DFT-LDA run on Ga6NiLa2 (Fm-3m) finished: calculated band gap = 0.00 eV
optPBE-vdW run on Au2AgNi9C3 (P-3m1) finished: net moment = 0.12 μB/atom
HSE run on CaPdAuAg (I-4m2), (100) surface, 6.3 Å film (remark: doubtful) finished: density of states within about 0.2 eV of the Fermi level = 0.327 states/eV per atom
r²SCAN run on (1 0 0) RhCaSi surface (P4/nmm), 8.2 Å film finished: work function = 3.37 eV
rev-vdW-DF2 run on In6ZnGeN8 (Pm), neutral Ge on the In site (GeIn) (site 6 of 6), 32-atom cell, from the pure elements (remark: doubtful: it includes the strain energy of another functional's geometry) finished: defect formation energy = -0.51 eV
r²SCAN50 run on Zn5Cd2S7 (Cm) finished: calculated widest gap near the Fermi level = 5.494 eV, calculated gap between filled and empty levels = 5.494 eV
r²SCAN+D3(BJ)-ATM+SOC run on (1 0 0) ordered Mg0.4Cd0.2Zn0.4Te surface (I-4m2), 8.9 Å film (remark: doubtful: it includes the strain energy of another functional's geometry) finished: surface energy = 0.40 J/m2
BLYP run on TaLaBa2O6 (C2/m), Ag dopant on a Ta site (AgTa), 1 in 4 finished: calculated widest gap near the Fermi level = 2.101 eV, calculated gap between filled and empty levels = 0.674 eV
DFT-LDA run on Zr5Si3 (Fmmm), W dopant on a Zr site (WZr) (14-fold site), 1 in 20 finished: density of states within about 0.4 eV of the Fermi level = 0.909 states/eV per atom
DFT-LDA run on Y2NiN2 (I4/mmm), (110) surface, 9.7 Å film (remark: doubtful: it includes the strain energy of another functional's geometry) finished: surface energy = 1.32 J/m2
HSE run on BiSnSc4N2 (P-6m2) finished: calculated band gap = 0.00 eV
HSE run on (0 0 1) ordered KTe0.5Se1.5 surface (P2_1/c), 12.5 Å film finished: calculated smallest direct gap = 2.741 eV
HSE run on NiPdSb4 (P2_1/c) finished: calculated band gap = 0.00 eV
r²SCAN run on (1 1 0) Ti5S4 surface (I4/m), 13.2 Å film finished: density of states within about 0.2 eV of the Fermi level = 0.655 states/eV per atom
r²SCANh run on Cr2Ba3S6 (R-3c) (remark: not the ground state) finished: calculated widest gap near the Fermi level = 1.830 eV, calculated gap between filled and empty levels = 1.830 eV, largest spin moment on one atom = 3.143 μB
HISS run on FeMn2Ge (F-43m) finished: net moment = 2.28 μB/atom
MACE-MPA-0 (machine-learned potential) run on (0 1 0) GaCu2CaGe surface (Imm2), 12.2 Å film finished: surface energy = 0.96 J/m2
r²SCAN run on Ge9Si2C (P3m1), neutral Ge vacancy (site 7 of 9), 48-atom cell finished: density of states within about 0.4 eV of the Fermi level = 0.110 states/eV per atom
r²SCAN run on PtNi11W4 (I-42m) finished: lattice constant a = 6.481 Å, lattice constant c = 9.247 Å
GGA-PBEsol run on (1 0 1) ordered Mg0.2Zn0.8Sc surface (P4/mmm), 9.7 Å film finished: density of states within about 0.2 eV of the Fermi level = 1.227 states/eV per atom
HSE run on Zr2NbAu (P4/mmm), (110) surface, 4.8 Å film finished: calculated band gap = 0.00 eV
r²SCAN run on NbTi3Ge8 (C222), neutral missing Ge atom (VGe) (next to 5 Ge, 1 Nb and 4 Ti), 24-atom cell finished: density of states within about 0.4 eV of the Fermi level = 0.439 states/eV per atom
r²SCAN run on Ga3Ni9B2C (P-3m1) finished: volume = 10.7 Å³/atom
r²SCANh run on ordered In0.375Ga0.625As (Fmm2) finished: calculated widest gap near the Fermi level = 0.929 eV, calculated gap between filled and empty levels = 0.929 eV
HSE run on V2CaO5 (P2_1/m) finished: calculated gap between filled and empty levels = 3.378 eV, largest spin moment on one atom = 0.774 μB
r²SCAN run on ordered AgSn0.5Si0.5Te2 (Fmm2), neutral missing Ag atom (VAg), 32-atom cell, from the pure elements finished: defect formation energy = 0.24 eV
HSE run on TiErGe (P4/nmm) finished: net moment = 1.16 μB/atom; vs experiment: saturation moment per atom = 2.767 μB (polycrystal, in a saturating field, 2 K, magnetisation isotherm up to 7 T)
HSE run on (1 0 0) PtCa2O4 surface (Pbam), 8.6 Å film finished: electron affinity = 3.67 eV
GGA-PBEsol run on ordered Si0.5Sn0.5 (Fmmm) finished: density of states within about 0.2 eV of the Fermi level = 0.110 states/eV per atom
GGA-PBEsol run on Cu4Ag3Co (R3m), Zn dopant on a Cu site (ZnCu) (next to 6 Ag and 6 Cu), 6.25% Zn finished: density of states within about 0.4 eV of the Fermi level = 0.497 states/eV per atom, spin polarisation near the Fermi level = -42.36 %, net spin moment of the cell = 6.583 μB, largest spin moment on one atom = 1.682 μB
vdW-DF3-opt2 run on MoB, thin (100)-oriented layer, about 8 Å thick, with W for the outermost Mo finished: work function = 5.04 eV
HSE run on ordered In0.8Al0.2Sb (I-4), neutral In interstitial (In(i)), 40-atom cell, from the pure elements (remark: doubtful: it includes the strain energy of another functional's geometry) finished: defect formation energy = 1.85 eV